SOGGA run on Co3GaC [No. 221], S atom occupying a C lattice site, 1 in 7 finished: electronic density of states near the Fermi level (within about 0.4 eV) = 0.892 states/eV per atom
DFT-LDA run on MnNi3Ga2 [No. 164], (11-20) facet, 8.1 Å film finished: magnetization M = 0.71 μ_B/atom
r2SCAN meta-GGA run on Pd8SbP2 [No. 12] finished: a = 7.371 Å, unit cell dimension b = 10.82 Å, c = 4.388 Å, density ρ = 10.16 g/cm^3, mean nearest-neighbour distance = 2.410 Å, conventional unit cell angle β = 104.8 degrees
r2SCAN meta-GGA run on Ti2GaC [No. 160], (11-20) facet, 7.6 Å film finished: work function = 2.95 eV
DFT (PBEsol) run on MoMnAs [F-43m], (110) surface, 11.9 Å film (remark: doubtful) finished: work function = 4.47 eV
vdW-DF-cx run on Nb2Cu [No. 129] finished: electronic density of states near the Fermi level (within about 0.2 eV) = 0.784 states/eV per atom
r2SCAN meta-GGA run on fluorite-type RaF2 finished: cell volume per atom = 21.8 Å³/atom; vs experiment: volume 21.52 Å³/atom (diffraction)
DFT (PBEsol) run on perovskite LuGaO3 [No. 62], (100) facet, 11.0 Å film finished: electron affinity = 3.71 eV
HSE06 hybrid DFT run on EuI2 [No. 14] finished: magnetization M = 2.33 μ_B/atom
r2SCAN meta-GGA run on Sc6Sb3AsSe2 [No. 12], (010) facet, 11.8 Å film finished: electronic density of states near the Fermi level (within about 0.2 eV) = 0.504 states/eV per atom
DFT-LDA run on SnGe2N4 [No. 227], neutral Ge-site vacancy, 28-atom cell (remark: doubtful: the moment doesn't fit the electron count, so bands are partly filled on this k-mesh) finished: net spin magnetisation per cell = 3.606 μB, largest on-site spin moment = 0.527 μB
AM05 run on Ca3Mg4 [P63/m], (10-10) surface, 8.1 Å film finished: electronic density of states near the Fermi level (within about 0.2 eV) = 0.759 states/eV per atom
HSE06 hybrid DFT run on AgCuHgGeSe4 [No. 82], neutral Ag-on-Ge antisite, 32-atom cell, from the pure elements (remark: doubtful: it includes the strain energy of another functional's geometry) finished: formation enthalpy = 2.77 eV
revTPSS run on CaWO4 [P2/c], (010) surface, 5.8 Å film finished: electron affinity = 2.91 eV
DD-RSH-CAM run on Ba2TiO4 [P21/c] finished: computed largest eigenvalue gap in the neighborhood of the Fermi level = 7.332 eV, computed highest occupied to lowest unoccupied eigenvalue gap = 7.332 eV
HSE06 hybrid DFT run on MnCu4S5 [I-4], (100) surface, 4.0 Å film finished: computed energy gap = 0.00 eV
DFT (PBEsol) run on Ru4Pt3 [No. 139], (110) facet, 3.8 Å film finished: specific surface energy = 2.90 J/m2
PBEsol+DMFT run on Cr4AgZnS8 [No. 119], neutral Zn-on-Cr antisite, 28-atom cell finished: largest screened d-shell local moment in the paramagnetic phase = 2.996 μB, maximum instantaneous local moment of a d shell = 3.243 μB
r²SCAN+SOC run on ZrNbSb [Pnma], (100) surface, 7.3 Å film finished: electronic density of states near the Fermi level (within about 0.2 eV) = 0.760 states/eV per atom
r2SCAN meta-GGA run on ordered Sn0.0625Ge0.9375 [No. 160], neutral Ge-site vacancy (site 5 of 15), 48-atom cell finished: mean outward relaxation of the nearest neighbours around the defect = -0.320 Å, maximum host-atom displacement Δr_max = 0.374 Å
GAM run on Al3Pt2 [No. 164] finished: cell volume per atom = 16.4 Å³/atom
r2SCAN meta-GGA run on MgV2O4 [No. 141], Ta atom occupying a Mg lattice site, 1 in 4 (remark: not the ground state; doubtful: the cell's symmetry or starting geometry may have kept it from a lower structure) finished: electronic density of states near the Fermi level (within about 0.4 eV) = 0.337 states/eV per atom
optB86b-vdW run on Hf3Ru2Ni [No. 123], (110) facet, 11.3 Å film finished: electronic density of states near the Fermi level (within about 0.2 eV) = 0.774 states/eV per atom
HSE06 hybrid DFT run on Ta3Ir5 [No. 65], Ni atom occupying an Ir lattice site (site 1 of 3), 1 in 20 finished: substitution energy E_sub = 0.85 eV